First-principles data

Within PBEsol+SOC, ErLuV2O8 [No. 82] is found to have a largest spin moment on one atom of 2.737 μB and a largest orbital moment on one atom, in size of 3.293 μB. CaRuO4 [I41/a] was studied in r2SCAN+rVV10, where its largest spin moment on one atom equals 0.905 μB. Cs2MoOCl5 [No. 107] was studied in PBEsol+U, where its largest spin moment on one atom equals 0.961 μB. triclinic copper(II) tungstate was studied in r²SCAN (remark: not the ground state), where its largest spin moment on one atom equals 0.705 μB. In the lab, it shows an ordered moment of 0.67 μB (for Cu). manganese ditelluride [No. 164] was studied in HISS, where its largest spin moment on one atom equals 4.229 μB. Experimentally, MnTe2 (pyrite, Pa-3) has an ordered moment of 5 μB (for Mn). CuNiO2 [No. 12] (+0.5% biaxial strain in the (001) plane) was studied in r2SCAN+rVV10 (remark: doubtful), where its largest spin moment on one atom equals 1.553 μB, its energy relative to the unstrained cell equals 0.434 meV/atom and its mean in-plane stress, positive in tension equals 1.483 GPa. Within GGA-PBEsol, Fr2MoOI5 [No. 107] (-4.5% uniaxial strain along [110]) (remark: not the ground state) is found to have a largest spin moment on one atom of 0.413 μB, an energy relative to the unstrained cell of 2.420 meV/atom and a uniaxial stress, positive in tension of -0.403 GPa. Sc2CrAuC [No. 123] (at 4 GPa) was studied in mBEEF (remark: doubtful: differences from other cells or methods may come from unequal k-meshes, smearings or other settings), where its largest spin moment on one atom equals 2.779 μB. VO2 [Pnnm] (on the lattice of MnO2) was studied in HSE12s, where its largest spin moment on one atom equals 0.870 μB. Within GGA-PBEsol, ilmenite nickel(II) titanate (-1.5% uniaxial strain along [0001], other dimensions held) (remark: not the ground state) is found to have a largest spin moment on one atom of 1.498 μB, an energy relative to the unstrained cell of 1.934 meV/atom and a uniaxial stress, positive in tension of -4.263 GPa. In the lab, unstrained NiTiO3 (R-3) shows an ordered moment of 2.25 μB (for Ni). Within HSE06, VInF3 [Pm-3m] is found to have a largest spin moment on one atom of 2.453 μB. Within PBEsol+U, FeTaO4 [I-4m2] (-3.6% biaxial strain in the (001) plane) is found to have a largest spin moment on one atom of 4.184 μB. Experiment gives unstrained FeTaO4 (P42/mnm) an ordered moment of 2.96 μB (for Fe, 77 K). Within r²SCAN, TiV2O4 [Imma] is found to have a largest spin moment on one atom of 2.182 μB. Within TM, beta-Co2As2O7 [C2/m] (at 15 GPa) is found to have a largest spin moment on one atom of 2.655 μB. In2MnZnF6 [Fm-3m] was studied in MN12-SX, where its largest spin moment on one atom equals 4.606 μB. Ba2LaRuO6 [P-1] was studied in B3PW91 (remark: not the ground state), where its largest spin moment on one atom equals 2.146 μB. When it is measured, the ordered moment is 1.96 μB (powder, for Ru, neutron diffraction). Within GGA-PBEsol, Cs2MoF5 [No. 123] (+0.75% biaxial strain in the (001) plane) (remark: not the ground state) is found to have a largest spin moment on one atom of 1.868 μB, an energy relative to the unstrained cell of 0.282 meV/atom and a mean in-plane stress, positive in tension of 0.264 GPa. copper metasilicate [No. 51] (+1.5% uniaxial strain along [010]) was studied in rMS-RPBEl (remark: not the ground state), where its largest spin moment on one atom equals 0.696 μB. Within N12-SX, NbMoSeTe3 [No. 156] (-1.5% biaxial strain in the (0001) plane) is found to have a largest spin moment on one atom of 0.326 μB. iron(II) pyrophosphate [No. 12] was studied in LDA+SOC, where its largest spin moment on one atom equals 3.563 μB and its largest orbital moment on one atom, in size equals 0.040 μB. Within r²SCAN, BaMo2O4 [Imma] is found to have a largest spin moment on one atom of 1.809 μB. La2CrMoO8 [C2] (+2% uniaxial strain along [001]) was studied in TM, where its largest spin moment on one atom equals 1.682 μB. cesium sodium iron chloride double perovskite [No. 225] was studied in B1WC, where its largest spin moment on one atom equals 4.025 μB. Measurements on it find an ordered moment of 3.4 μB (for Fe, 1.5 K, neutron powder diffraction). RbFeF6 [No. 166] was studied in r2SCAN+SOC, where its largest spin moment on one atom equals 2.478 μB and its largest orbital moment on one atom, in size equals 0.002 μB. Within r2SCAN+rVV10, CuSnF6 [No. 2] (-4.5% uniaxial strain along [010], other dimensions held) is found to have a largest spin moment on one atom of 0.815 μB, an energy relative to the unstrained cell of 4.926 meV/atom and a uniaxial stress, positive in tension of -3.022 GPa. Within HISS, rhombohedral La2MnNiO6 is found to have a largest spin moment on one atom of 2.829 μB. Experimentally, La2MnNiO6 (double perovskite) has an ordered moment of 3 μB (ceramic, for Mn, neutron diffraction). Within r2SCAN+SOC, NdHI2 [P63/mmc] (+0.75% shear strain between [11-20] and [0001]) (remark: doubtful: the cells may be in different spin or electronic states, so their differences needn't come from the stated change) is found to have a largest spin moment on one atom of 2.688 μB and a largest orbital moment on one atom, in size of 0.595 μB. Cd2Mn5Te7 [R3m] (on the lattice of Cd2Zn5Te7) was studied in r²SCAN, where its largest spin moment on one atom equals 4.577 μB. Within WC, SrCo2O3 [No. 65] (remark: doubtful) is found to have a largest spin moment on one atom of 1.498 μB. Within AM05, HfVSi2O7 [No. 5] is found to have a largest spin moment on one atom of 2.627 μB. Within HSE03, LaBiRuAlO6 [No. 146] (remark: doubtful: the run may have ended in a false, metastable or unconverged electronic or spin state) is found to have a largest spin moment on one atom of 0.768 μB. NdSeF [No. 67] (on the lattice of NdTeF) was studied in HSE06, where its largest spin moment on one atom equals 2.970 μB.